Computed values

Within PBEsol, tetragonal SrPdCdGa2 in P4/nmm is found to have a mean atomic volume of 21.2 Å³ per atom.
monoclinic Hf2Pt5NiSi8 in Pm was studied in SevenNet-l3i5 (machine-learned potential), where its mean atomic volume equals 15.8 Å³ per atom.
orthorhombic ordered Cd0.25Zn0.75S0.5Te0.5 in Cmm2 was studied in PBE, where its mean atomic volume equals 26.1 Å³ per atom.
Within PBE+D3(BJ), Bi4InGaSb2Te12 in Pm is found to have a mean atomic volume of 31.6 Å³ per atom.
Within r2SCAN, tetragonal protactinium dicarbide in I4/mmm is found to have a mean atomic volume of 13.3 Å³ per atom.
Hf3ZrS5Se3 in Cm was studied in PBE+D3(BJ), where its mean atomic volume equals 22.8 Å³ per atom.
rhombohedral ordered Si0.875Ge0.125 in R3 was studied in PBE, where its mean atomic volume equals 18.9 Å³ per atom.
monoclinic ordered In0.375Ga0.375Al0.25P in C2 was studied in PET-OMat-S (machine-learned potential), where its mean atomic volume equals 22.8 Å³ per atom.
Zn4Te3S in P-43m was studied in PBE, where its mean atomic volume equals 27.0 Å³ per atom.
monoclinic SbAs2P in Pm was studied in PBEsol, where its mean atomic volume equals 22.5 Å³ per atom.
hexagonal Cs6CuAgO2 in P-6m2 was studied in MACE-MPA-0 (machine-learned potential), where its mean atomic volume equals 40.3 Å³ per atom.
Within PBEsol, CsAuIBr2 in Fmmm (remark: doubtful) is found to have a mean atomic volume of 35.1 Å³ per atom.
trigonal ordered In0.5Al0.5N in P3m1 was studied in PBEsol, where its mean atomic volume equals 12.9 Å³ per atom.
Within GFN1-xTB (tight binding), orthorhombic SnPbSi4Ge6 in C222 is found to have a mean atomic volume of 25.1 Å³ per atom.
Within MACE-MPA-0 (machine-learned potential), monoclinic RbTlBi2O4 in C2 is found to have a mean atomic volume of 23.7 Å³ per atom.
orthorhombic ZrSnS4 in Imma was studied in SevenNet-l3i5 (machine-learned potential), where its mean atomic volume equals 24.4 Å³ per atom.
Within SevenNet-0 (machine-learned potential), orthorhombic Mg2CdO3 in Immm is found to have a mean atomic volume of 11.1 Å³ per atom.
PbSbAsO6 in P-31c was studied in SevenNet-l3i5 (machine-learned potential), where its mean atomic volume equals 14.3 Å³ per atom.
Within MACE-MPA-0 (machine-learned potential), CrCo2Si in Fm-3m is found to have a mean atomic volume of 11.2 Å³ per atom.
Within r2SCAN, monoclinic ordered Ta0.5Nb0.5N in Pc is found to have a mean atomic volume of 10.8 Å³ per atom.
hexagonal TiNb3C2N2 in P-6m2 was studied in r2SCAN, where its mean atomic volume equals 10.7 Å³ per atom.
rhombohedral ordered PbSe0.5Te0.5 in R-3m was studied in PBEsol, where its mean atomic volume equals 30.6 Å³ per atom.
Within WC, HfZrCo2Ni2Si4 in C2/m is found to have a mean atomic volume of 13.3 Å³ per atom.
Within PBE+D3(BJ), Sc2Te3 in R-3m is found to have a mean atomic volume of 28.4 Å³ per atom. As measured, Sc2Te3 (Fddd) has a volume of 29.41 Å³/atom (298 K, diffraction).